Calculated properties

Q: What does LDA give for NaCrSe<sub>2</sub> (No. 166)?
A: The mean electron effective mass is 0.34 m_e.

Q: What does PET-OMAD-S (machine-learned potential) give for Mg2YCP (P4mm)?
A: The formation energy is -0.5 eV/atom.

Q: What does PBE give for ordered In<sub>0.25</sub>Ga<sub>0.75</sub>Sb (No. 156) (+3% isotropic strain within the (0001) plane)?
A: The volume is 33 Å³/atom.

Task: estimate the PBE result for Ti<sub>3</sub>Pt<sub>2</sub>CuAl<sub>6</sub> (No. 44).
Answer: density of states within about 0.4 eV of the Fermi level 0.517 states/eV per atom

Q: What does PBEsol give for a sheet of WSe2 (on the lattice of PtSe2)?
A: The mean distance to the nearest neighbour is 2.595 Å, the height between the outermost atoms is 2.945 Å and the mean distance from the W site to its 6 nearest neighbours is 2.595 Å.

Q: What does PBE give for Rb<sub>4</sub>SeS<sub>4</sub> (No. 215)?
A: The lattice constant a is 6.824 Å, the density is 2.869 g/cm³, the mean distance to the nearest neighbour is 2.835 Å, the shortest distance from Se to its first shell of neighbours is 2.433 Å and the longest distance from Se to its first shell of neighbours is 2.433 Å.

Task: estimate the PBE result for TlCu<sub>3</sub>HfSe<sub>4</sub> (No. 215).
Answer: calculated smallest direct gap 1.859 eV

Task: estimate the HSE06@PBE result for GaAlInP<sub>3</sub> (No. 156).
Answer: calculated band gap 1.9 eV

Q: What does PBEsol give for HfIn3N4 (Pm-3m)?
A: The volume is 13 Å³/atom.

Q: What does PBE+D3 give for a sheet of SnMgO<sub>2</sub> (uniaxially strained by -1.5% along a shortest lattice vector) (remark: doubtful)?
A: The ionization energy is 3.5 eV.

Task: estimate the AM05 result for TiRuSb (No. 216) (constrained to the TiNiSb lattice).
Answer: density of states within about 0.2 eV of the Fermi level 1.350 states/eV per atom and mean Fermi velocity 2.495 10⁵ m/s

Q: What does r²SCAN give for In<sub>2</sub>BAlN<sub>4</sub> (No. 82) (-1% isotropic strain within the (001) plane)?
A: The volume is 11 Å³/atom.

Task: estimate the r2SCAN+rVV10 result for WMo<sub>3</sub>Se<sub>2</sub>Te<sub>6</sub> (No. 156) (+2.4% isotropic strain within the (0001) plane).
Answer: lattice constant a 3.564 Å, lattice constant c 27.51 Å, density 7.655 g/cm³, mean distance to the nearest neighbour 2.680 Å, shortest distance from Te to its first shell of neighbours 2.725 Å and longest distance from Te to its first shell of neighbours 2.733 Å

Task: estimate the r²SCAN result for a sheet of SnZnSe<sub>2</sub> (constrained to the SnZnS<sub>2</sub> lattice) (remark: doubtful).
Answer: ionization energy 4.6 eV

Q: What does PBE give for Na<sub>2</sub>InPb (No. 216)?
A: The volume is 29 Å³/atom.

Task: estimate the PBE result for PbSiGe<sub>2</sub> (No. 115) (remark: doubtful: it includes the strain energy of another functional's geometry).
Answer: formation energy 0.2 eV/atom

Q: What does r²SCAN give for La<sub>2</sub>CoAlO<sub>6</sub> (No. 123)?
A: The net magnetic moment is 0.2 μB/atom.

Q: What does rev-vdW-DF2 give for WO2 (P63/mmc)?
A: The lowest optical phonon at the zone centre (negative if imaginary) is 20.40 cm⁻¹.

Q: What does PBEsol give for SnGeTe2 (R-3m)?
A: The lattice constant a is 4.306 Å, the lattice constant c is 21.20 Å, the density is 6.534 g/cm³ and the mean distance to the nearest neighbour is 3.014 Å.

Q: What does PBEsol give for Sr<sub>2</sub>ZrTiO<sub>6</sub> (No. 99) (remark: doubtful: it includes the strain energy of another functional's geometry)?
A: The formation energy is -3.3 eV/atom.

Q: What does PBEsol give for WMo<sub>3</sub>S<sub>7</sub>Se (No. 156)?
A: The calculated band gap is 0.5 eV.

Q: What does r²SCAN give for WS<sub>2</sub> (No. 194) (ε_[11-20] = +2%, uniaxial)?
A: The mean electronic relative permittivity is 11.30 and the long-wavelength refractive index (mean over directions) is 3.362.
Measurements on unstrained WS2 (3R, R3m) find an electronic permittivity of 19 (in the basal plane, 298 K, derived from reflectance at 0.83 um). Measurements on unstrained WS2 (P63/mmc) find a refractive index of 3.75 (at 1550 nm, in the basal plane, spectroscopic ellipsometry).

Task: estimate the SevenNet-l3i5+D3(BJ) (machine-learned potential) result for MgCdSn<sub>2</sub>O<sub>6</sub> (No. 146) (-0.75% isotropic strain within the (11-20) plane).
Answer: energy relative to the unstrained cell 0.958 meV/atom and mean in-plane stress, positive in tension -1.685 GPa

Task: estimate the SevenNet-l3i5 (machine-learned potential) result for InB<sub>3</sub>N<sub>4</sub> (No. 156).
Answer: formation energy -0.3 eV/atom

Task: estimate the PBE+U result for Na<sub>2</sub>HfCr<sub>3</sub>O<sub>8</sub> (No. 166).
Answer: calculated gap between filled and empty bands at the mesh's k-points, which can be wider than the band gap (0 if under 0.1 eV) 0.00 eV

Task: estimate the PBE+U result for K<sub>2</sub>AgFeF<sub>6</sub> (No. 225) (ε_[111] = +1%, uniaxial) (remark: not the ground state; doubtful).
Answer: hole mass (harmonic mean over directions) 1.713 m_e

Task: estimate the optB88-vdW result for SnPbZrNbO6 (Imm2) (+1.5% uniaxial strain along [100]).
Answer: density of states within about 0.2 eV of the Fermi level 0.258 states/eV per atom

Q: What does PBEsol give for CdInTeSe (P4/mmm) (+4.5% uniaxial strain along [110])?
A: The volume is 26 Å³/atom.

Q: What does PET-OMAD-S (machine-learned potential) give for Ti<sub>2</sub>TaRu<sub>3</sub> (No. 123)?
A: The volume is 15 Å³/atom.

Q: What does PBE give for Co<sub>3</sub>PtSi<sub>4</sub> (No. 146) (ε_[0001] = -1%, uniaxial)?
A: The mean transverse strain is 0.328 %.

Q: What does BLYP give for rhombohedral Al3BiO6 (R3)?
A: The mean electron effective mass is 0.67 m_e.

Q: What does PET-OMat-S+D3(BJ) (machine-learned potential) give for alpha-LiIO<sub>3</sub> (under uniaxial strain of +3% in the [0001] direction, other dimensions fixed)?
A: The energy relative to the unstrained cell is 1.988 meV/atom and the uniaxial stress, positive in tension is 1.632 GPa.